Simulation summary

Crystal	Space group	System	Theory	Calculated smallest valence-to-conduction band gap at the same k-point [eV]	experimental value
As2 Mg1 O6 (11-20)	P-31m	d_slab = 9.6 Å	HSEsol	4.034	-
cesium hexachlorostannate (10-10)	P-3m1	d_slab = 12.5 Å	r2SCAN	3.317	bulk Cs2SnCl6 (Fm-3m): optical gap = 4.89 eV (powder, diffuse reflectance)
Ge6 Se5 Te1 (010)	Cm	d_slab = 11.9 Å	PBEsol	0.843	-
AgInSe2	Pna21	(100) surface, 7.3 Å film	HSE06	1.965	bulk AgInSe2 (I-42d): band gap = 1.19 eV (optical transmission edge)